Computed values

Crystal; Space group; Case; experimental value; Theory; Remark; Result
Hf4CN3; No. 139; -; -; r2SCAN; -; volume per atom 12 Å³/atom
RbTaO3 (rubidium tantalate); No. 38; -; RbTaO3 (C2/m): volume = 16.53 Å³/atom (diffraction); LDA; -; volume per atom 13 Å³/atom
B2NP; P3m1; -; -; r2SCAN; without LO-TO splitting; ω_max(Γ) 970 1/cm
Pb3Si5; No. 25; +1% uniaxial strain along [100]; -; r2SCAN; -; "unit cell dimension a 4.099 Å; unit-cell parameter b 4.239 Å; c-axis lattice parameter 12.42 Å; ρ_calc 5.864 g cm⁻³; average nearest-neighbor distance ⟨dNN⟩ 2.509 Å; shortest Si nearest-neighbour distance 2.409 Å"
Sn5Bi3; R3m; -; -; PBE+D3; doubtful: it includes the strain energy of another functional's geometry; enthalpy of formation 0.1 eV per atom
ordered Ta0.5Nb0.5C; No. 187; +1.6% biaxial strain in the (0001) plane; -; LDA; -; volume per atom 13 Å³/atom
CSiO4; No. 65; -; -; PBE; doubtful; unit cell dimension a 6.238 Å
Ni3Cu3In2; R-3m; -; -; PBE; -; "ρ_calc 9.013 g cm⁻³; average nearest-neighbor distance ⟨dNN⟩ 2.579 Å; unit cell dimension a 4.267 Å; c-axis lattice parameter 20.90 Å; avg. NN distance at the In site (14 neighbors) 2.787 Å"
YSc2InN4; No. 119; -; -; LDA; -; computed E_gap 0.6 eV
Ag4Cr2O5; No. 70; -; -; r2SCAN; -; net magnetic moment μ 0.0 μ_B/atom
PbHgTe2; No. 156; -; -; rVV10; -; "ρ_calc 6.504 g cm⁻³; average nearest-neighbor distance ⟨dNN⟩ 2.958 Å; unit cell dimension a 4.689 Å; c-axis lattice parameter 8.889 Å; average distance from the Te site to its first coordination shell 2.989 Å"
InGaAlP3; No. 186; -; -; r2SCAN; -; electron effective mass 0.32 m_e
TaS2; R-3m; -1.5% biaxial strain in the (0001) plane; "unstrained TaS2 (delta, R-3m): a = 3.34, c = 35.94 Å; unstrained TaS2 (hexagonal): density = 6.86 g/cm³ (298 K)"; PBE+D3(BJ); -; "unit cell dimension a 3.278 Å; c-axis lattice parameter 35.40 Å; ρ_calc 7.412 g cm⁻³; average nearest-neighbor distance ⟨dNN⟩ 2.457 Å; shortest Ta nearest-neighbour distance 2.456 Å; maximum first-shell Ta–neighbour separation r_max 2.459 Å"
rhombohedral double perovskite Ba2BiTaO6; -; -0.8% biaxial strain in the (0001) plane; -; SevenNet-0+D3(BJ) (machine-learned potential); -; "strain energy 1.304 meV/atom; avg. in-plane stress (+ = tension) -1.624 GPa"
CoNi2Si6; No. 164; +2.4% uniaxial strain along [0001]; -; GFN1-xTB (tight binding); -; volume per atom 15 Å³/atom
MgCdCr4Se8; No. 216; spins ferromagnetic; -; HSE06; -; maximum spin magnetic moment on a single atom 3.203 Bohr magnetons
BaAl2HfO6; No. 155; -; -; HSE06; -; computed E_gap 4.7 eV
MnZn2SiO5; P4/nmm; -; -; PBE+U; -; "unit cell dimension a 6.614 Å; c-axis lattice parameter 4.680 Å"
ordered MoSe1.5Te0.5; -; two-dimensional crystal; -; HSE06@PBE; doubtful; conduction band minimum below the vacuum level 3.2 eV
Ta2O5; Cm; -; Ta2O5 (phase not stated): formation enthalpy = -2100 kJ/mol (298 K); LDA; doubtful: it includes the strain energy of another functional's geometry; enthalpy of formation -3.1 eV per atom
Ni2AuAg; No. 25; -3% uniaxial strain along [100]; -; MACE-MPA-0 (machine-learned potential); -; "strain energy 6.517 meV/atom; uniaxial stress (+ tensile, − compressive) -5.165 GPa"
Cd3ZnS3Se; No. 160; -; -; PBEsol; without LO-TO splitting; ω_max(Γ) 287 1/cm
Ge2HfTiO6; P4/mmm; -; -; MACE-MPA-0 (machine-learned potential); without LO-TO splitting; ω_max(Γ) 776 1/cm
SnSe2 (tin(IV) selenide); -; two-dimensional crystal, +1.5% biaxial strain in its plane; -; r2SCAN; -; electron effective mass 0.34 m_e
TiMnO4; No. 31; -; -; PBE; not the ground state; net magnetic moment μ 0.5 μ_B/atom
CdSnO3 (cadmium metastannate); No. 12; -; -; PBE; -; volume per atom 14 Å³/atom
GeSi4; R3m; +3% uniaxial strain along [0001], other dimensions held; Si0.8Ge0.2 (alloy, amorphous): optical gap = 1.62 eV (film, hydrogenated (a-Si1-xGex:H), glow discharge); GFN1-xTB (tight binding); -; computed E_gap 0.4 eV
LuCoMnO4; No. 160; -; -; AM05; -; net magnetic moment μ 1.0 μ_B/atom
C49 titanium disilicide; -; +1.5% biaxial strain in the (010) plane; -; PBE; -; "maximum first-shell Si–neighbour separation r_max 2.824 Å; strain component in the direction normal to (010) -0.921 %"
Cs2Cd2Br3Cl3; No. 166; -; -; PBE0@PBE; -; computed E_gap 2.9 eV
HgZnSiSe2S2; No. 81; +3% biaxial strain in the (110) plane; -; PBEsol; -; electron effective mass 0.18 m_e
ordered Sn0.2Si0.3Ge0.5; No. 119; -1.2% biaxial strain in the (001) plane; -; PBEsol; -; avg. in-plane stress (+ = tension) -1.485 GPa